Simulation summary

crystal & symmetry & system & functional & result & lab value \\
\hline
YCoFeSiGe & P$\bar{4}$m2 & 1 + 1 superlattice & DFT-r2SCAN & N(E) within ~0.4 eV of E$_F$ 0.530 states/eV per atom & - \\
LaCo & P6$_3$/mmc & - & DFT-PBEsol & spin polarization around the Fermi energy -4.94 %; highest spin magnetic moment among all atomic sites 0.689 μB & - \\
Sr$_2$Au$_3$Al$_4$As & P$\bar{4}$m2 & - & r2SCAN+rVV10 & N(E) within ~0.4 eV of E$_F$ 0.410 states/eV per atom & - \\
CuInSeS & Pmm2 & 1 + 1 superlattice & DFT (LDA) & computed VBM–CBM gap 0.00 eV & CuInSeS (I-42d): band gap = 1.25 eV (powder, diffuse reflectance) \\
MgCdTeSe & P4mm & 4 + 4 superlattice & DFT-HSE06 & N(E) within ~0.4 eV of E$_F$ 0.077 states/eV per atom & - \\
V$_4$AlInC$_2$ & P$\bar{6}$m2 & 1 + 1 superlattice & PET-MAD-S 1.6 (machine-learned potential) & polycrystalline shear modulus in the Voigt-Reuss-Hill approximation 107.6 GPa; isotropic Young's modulus in the Voigt–Reuss–Hill (VRH) scheme 259.3 GPa; ω$_{max}$(Γ) of the simulation cell 677.6 cm⁻¹; Poisson's ratio (Hill) 0.205; polycrystalline longitudinal elastic wave velocity v$_l$ 6.898 km/s; v$_t$ (polycrystal) 4.202 km/s & - \\
Pt$_4$NiCu$_3$ & P4/mmm & - & DFT-r2SCAN & magnetization M 0.25 Bohr magnetons per atom & - \\
Mg$_2$Au$_4$AlGa & P$\bar{6}$m2 & 2 + 2 superlattice & PET-OMAD-S (machine-learned potential) & volume per atom 17.7 Å³/atom & - \\
cubic CaGeO$_3$ perovskite & - & - & DFT-r2SCAN & m$_e$* 0.23 m_0 & - \\
NbRu$_2$Zn & P4/mmm & - & DFT-PBEsol & enthalpy of formation -0.24 eV per atom & - \\
Mo$_2$FeCoIr$_4$ & Pmmm & 1 + 1 superlattice & DFT-HSE06 & N(E) within ~0.4 eV of E$_F$ 0.581 states/eV per atom & - \\
A15 Mo$_3$Ir & - & - & r2SCAN+SOC & computed VBM–CBM gap 0.00 eV & band gap = 0 eV (a metal, no gap) \\
SrCaCo4Ga4 & F222 & 1 + 1 superlattice & DFT-HSE06 & m$_e$* 0.31 m_0 & - \\
LaZrMn$_4$ & F$\bar{4}$3m & 1 + 1 superlattice & PET-OMat-S (machine-learned potential) & volume per atom 16.0 Å³/atom & - \\
NbTaGa & P6$_3$/mmc & - & SevenNet-0 (machine-learned potential) & volume per atom 17.2 Å³/atom & - \\
ScInTe$_2$ & P$\bar{3}$m1 & 1 + 1 superlattice & DFT-r2SCAN & enthalpy of formation -0.98 eV per atom & - \\